Simulation summary

At the HSE06 level, MgCd2S2Se (Imm2) shows a wavenumber of the lowest-lying optical phonon at the Brillouin zone centre (negative if imaginary) of 53.15 cm^-1.

According to r2SCAN, monoclinic Tl2Rb3KI6 (C2) has a formation energy from the elements of -1.52 eV per atom.

At the r2SCAN level, orthorhombic Al4AgCuIr2 (C222) (remark: without LO-TO splitting) shows a maximum zone-center phonon frequency (no LO-TO splitting) of 482 cm^-1.

At the PBEsol level, monoclinic BiLaO4 (C2/c) shows an electron effective mass m* of 0.37 mₑ.

At the PET-OMat-S (machine-learned potential) level, orthorhombic In2BN2P (Imm2) shows a formation energy from the elements of -0.13 eV per atom.

According to r2SCAN+rVV10, monoclinic MnScLiNaSe4 (P2/m) has a D(E) averaged from about 0.4 eV below to about 0.4 eV above EF of 0.238 states/eV per atom, an electron spin polarization in an energy window around EF of 89.44 % and a largest atomic spin magnetic moment of 4.069 Bohr magnetons.

According to MN12-SX, VSbO5 (P4/nmm) has a computed smallest direct gap of 4.140 eV.

At the TM level, orthorhombic HgZnCaF6 (Imm2) shows a computed smallest direct gap of 2.738 eV.

According to HSE06, trigonal SnInAuAg3 (P3m1) has a volume of 19.8 A^3/atom.

At the HSE06 level, orthorhombic Al2GaN3 (Immm) shows a computed band gap of 4.12 eV. Measurements on Al2GaN3 (alloy, P63mc) find a band gap of 4.87 eV (film, optical transmittance and reflectance).

According to r2SCAN0, cubic antiperovskite SnCa3O (uniaxial strain ε = -4.5% along [111]) has a volume of 21.7 A^3/atom. Experiment gives unstrained SnCa3O (Pm-3m) a volume of 22.59 Å³/atom (diffraction).

At the HISS level, ZnMg3 (P-6m2) shows a wavenumber of the lowest-lying optical phonon at the Brillouin zone centre (negative if imaginary) of 85.26 cm^-1.

At the r2SCAN level, InAlMo2O8 (P-3m1) (+0.5% biaxial strain in the (0001) plane) shows a strain component in the direction normal to (0001) of -0.528 %.

According to r2SCAN, orthorhombic MoTa8W3 (Immm) has a D(E) averaged from about 0.4 eV below to about 0.4 eV above EF of 0.921 states/eV per atom.

According to PBEsol, zinc-blende CdSe (F-43m) ((110) in-plane biaxial strain of -1%) has a computed smallest direct gap of 0.463 eV. In experiments on unstrained CdSe (zincblende, F-43m), the band gap is 1.67 eV.

At the PBEsol level, hexagonal Ga2Sb (P6_3/mmc) shows a volume of 21.3 A^3/atom.

According to r2SCAN, triclinic AlScZnSSe3 (P1) (remark: doubtful) has a directionally averaged hole effective mass (harmonic mean) of 2.047 mₑ.

According to PBE0-1/3+SOC, rhombohedral Al3GaIn3As7 (R3m) has a computed smallest direct gap of 1.975 eV.

At the PBEsol level, orthorhombic ZnAu2Sr2Si5 (Amm2) shows a formation energy from the elements of -0.41 eV per atom.

According to r2SCAN+SOC, tetragonal Ir2Ti2Ca (I4/mmm) (at 2.5 GPa) has a volume of 19.0 A^3/atom.

According to LDA, rhombohedral PbB2SnO6 (R-3) has a computed band gap of 3.33 eV.

According to rSCAN, fluorite-type SrCl2 (Fm-3m) has a computed band gap of 5.76 eV. Measurements on it find a band gap of 7.5 eV.

At the r2SCAN level, orthorhombic TiHf3C2N2 (Pmm2) shows a mass per unit volume of 11.39 g/cm³, an average nearest-neighbor distance ⟨dNN⟩ of 2.233 angstrom, a unit cell dimension a of 3.209 angstrom, a b of 4.492 angstrom, a cell parameter along the c axis of 6.424 angstrom and a Ti-site bond length averaged over the 6 nearest neighbours of 2.260 angstrom.

According to DD-RSH-CAM, monoclinic NbBiPb2O6 (C2/m) has a computed smallest direct gap of 3.291 eV.